Crystal, Symmetry, System, Functional, Remark, Result, experiment
Ti3Si, Cmcm, -, optB88-vdW, -, density of states within about 0.2 eV of the Fermi level 0.988 states/eV per atom, -
AgHg2LuSe2S2, "Cm, no. 8", -, r2SCAN, -, mean distance from the Lu site to its 4 nearest neighbours 2.599 Å, -
ZrTiAu, "I4mm, no. 107", -, r2SCAN, -, density 9.779 g/cm³; mean distance to the nearest neighbour 2.830 Å; lattice constant a 3.167 Å; lattice constant c 11.38 Å; mean distance from the Au site to its 13 nearest neighbours 3.043 Å, -
ordered Ga0.375Al0.625As0.5P0.5, "R3m, no. 160", -, PBEsol, -, lowest optical phonon at the zone centre (negative if imaginary) 35.92 cm⁻¹, -
VTaC2, "R-3m, no. 166", -, r2SCAN, -, "resistivity times mean free path, ρλ (in the basal plane) 8.579 10⁻¹⁶ Ω m²; resistivity times mean free path, ρλ (along c) 11.92 10⁻¹⁶ Ω m²", -
Ca4Cl3FAt4, "I-42m, no. 121", -, DD-RSH-CAM, -, theoretical band gap 4.77 eV, -
Hf2N2Se, "Immm, no. 71", -, PET-OMat-S (machine-learned potential), -, volume 17.7 Å³ per atom, -
IrPt2Zn, "P4/mmm, no. 123", -, rMS-RPBEl, -, theoretical band gap 0.00 eV, -
PtPdSi, "F-43m, no. 216", -, r2SCAN, -, volume 15.3 Å³ per atom, -
kesterite BeCu2SnSe4, -, -, r²SCAN-L, -, mean electron mass 0.08 electron masses, -
SnAs2O6F2, "P-3m1, no. 164", -, SevenNet-0+D3(BJ) (machine-learned potential), -, volume 15.1 Å³ per atom, -
HfAg, "Pmma, no. 51", -, HSE06, -, theoretical band gap 0.00 eV, -
Bi2ScInO, P4/mmm, -, HSE06, -, density of states within about 0.2 eV of the Fermi level 0.378 states/eV per atom, -
Ti3Ru4Cu, "Pmmm, no. 47", -, WC, -, theoretical band gap 0.00 eV, -
ordered MgZr0.5Ti0.5O3, "C2/m, no. 12", -, r²SCAN+D3(BJ)-ATM, without LO-TO splitting, top optical phonon 804 cm⁻¹, -
Sr2Sb2O2S3, "C2/m, no. 12", -1.2% equibiaxial strain in (001), r²SCAN+rVV10, -, theoretical band gap 1.35 eV, "unstrained Sr2Sb2O2S3 (P21/c): band gap 2.44 eV (powder, diffuse reflectance)"
calcium chloride iodide (CaICl), "C2/m, no. 12", -, rVV10, -, mean electron mass 0.86 electron masses, -
NiWF6, "R-3, no. 148", -, PBEsol, -, bulk modulus 29 GPa, -
BaCdSn, "Imm2, no. 44", -, r2SCAN, -, energy of formation -0.60 eV per atom, -
ZrWSn2Se4S4, "P-1, no. 2", -, r2SCAN, -, density of states within about 0.4 eV of the Fermi level 0.395 states/eV per atom; highest zone-centre vibration of the computed cell 334.2 cm⁻¹, -
PtCd5, "Cmmm, no. 65", -, SevenNet-l3i5 (machine-learned potential), -, volume 20.1 Å³ per atom, -
MnFeZn2, Fm-3m, -, PET-OMat-S (machine-learned potential), doubtful: the cell is unstable against strain in DFT, elastic constant C11 76.23 GPa; elastic constant C12 108.9 GPa; elastic constant C44 93.50 GPa, -
Cs2HSeI, "P2_1/m, no. 11", -, r2SCAN, -, static permittivity 5.5, -
CdHg2Zn2Se5, I-4m2, +2% biaxial strain in the (001) plane, r²SCAN+SOC, -, "energy relative to the unstrained cell 3.337 meV/atom; mean in-plane stress, positive in tension 0.998 GPa", -